First-principles data

Formula & Space group & System & Functional & Remark & Result & observed \\
\hline
Mg2Cd3SSe4 & Cm & - & LDA & - & calculated largest energy gap near the Fermi level 0.865 eV; calculated E_LUMO − E_HOMO 0.865 eV & - \\
AuAgBa4O6 & Cmcm & S atom occupying an O lattice site (site 3 of 3), 1-in-12 replacement & PBEsol & - & calculated largest energy gap near the Fermi level 1.932 eV; calculated E_LUMO − E_HOMO 1.932 eV & - \\
Te4O9 & R-3 & Pd substituting for Te (6-fold site), 1 in 8 & LDA & doubtful: the moment doesn't fit the electron count, so bands are partly filled on this k-mesh & calculated largest energy gap near the Fermi level 1.679 eV; calculated E_LUMO − E_HOMO 0.000 eV & - \\
TiCs2P2 & Ibam & neutral vacant Cs site, 30-atom supercell & r²SCAN & - & calculated largest energy gap near the Fermi level 0.693 eV; calculated E_LUMO − E_HOMO 0.000 eV & - \\
BiLaRb2Se4 & P2/m & Zn atom occupying a Bi lattice site, 1-in-4 replacement & M11 & - & calculated largest energy gap near the Fermi level 5.689 eV; calculated E_LUMO − E_HOMO 5.689 eV; total spin magnetic moment of the cell 1 μ_B; maximum site-projected spin moment 0.295 μ_B & - \\
magnesium acetylide (MgC2) & P42/mnm & Rh atom occupying a Mg lattice site, 1-in-16 replacement & HSE06 & - & calculated largest energy gap near the Fermi level 2.899 eV; calculated E_LUMO − E_HOMO 2.899 eV; total spin magnetic moment of the cell 1 μ_B; maximum site-projected spin moment 0.732 μ_B & - \\
WLa2O6 & P21/c & - & HISS & - & calculated largest energy gap near the Fermi level 5.568 eV; calculated E_LUMO − E_HOMO 5.568 eV; GH 34.84 GPa; polycrystalline Young's modulus (Hill) 87.54 GPa; Poisson's ratio (Voigt–Reuss–Hill average) 0.256 & - \\
Ge2Si9C & Cm & P substituting for Si (site 3 of 5), 1 in 36 & PBEsol & - & calculated largest energy gap near the Fermi level 0.315 eV; calculated E_LUMO − E_HOMO 0.000 eV & - \\
SnGeS3 & P21/c & Se substituting for S (site 2 of 3), 1 in 24 & r2SCAN+rVV10 & - & calculated largest energy gap near the Fermi level 1.595 eV; calculated E_LUMO − E_HOMO 1.595 eV & undoped SnGeS3 (P21/c): band gap = 2.23 eV \\
A-lanthana & - & S atom occupying an O lattice site (6-fold site), 1-in-18 replacement & B1WC & - & calculated largest energy gap near the Fermi level 4.910 eV; calculated E_LUMO − E_HOMO 4.910 eV & undoped La2O3 (hexagonal, P-3m1): band gap = 5.8 eV \\
InScY6N8 & P2/m & neutral vacant Y site (site 4 of 4), 32-atom supercell & DD-r2SCANH & - & calculated largest energy gap near the Fermi level 0.925 eV; calculated E_LUMO − E_HOMO 0.000 eV; total spin magnetic moment of the cell 3 μ_B; maximum site-projected spin moment 0.324 μ_B & - \\
K2IrF6 & P-3m1 & neutral He interstitial, 27-atom cell & GW (G0W0@r2SCAN) & doubtful & calculated largest energy gap near the Fermi level 3.256 eV & - \\
BiRhF6 & R-3 & Pt substituting for Rh, 1 in 4 & r2SCANh & - & calculated largest energy gap near the Fermi level 1.965 eV; calculated E_LUMO − E_HOMO 1.965 eV; total spin magnetic moment of the cell 1 μ_B; maximum site-projected spin moment 0.629 μ_B & - \\
Ga3As2Sb & P-4m2 & neutral Sb-on-As antisite (site 3 of 3), 24-atom cell & HSE06 & - & calculated largest energy gap near the Fermi level 0.820 eV; calculated E_LUMO − E_HOMO 0.820 eV & - \\
AuMgRbTe2 & C2/m & neutral vacant Mg site, 30-atom supercell & SG4 & doubtful & calculated largest energy gap near the Fermi level 0.925 eV & - \\
Cr2GaKO8 & C2/m & neutral vacant O site (site 1 of 3), 36-atom supercell & r²SCAN & - & calculated largest energy gap near the Fermi level 1.077 eV; calculated E_LUMO − E_HOMO 0.487 eV & - \\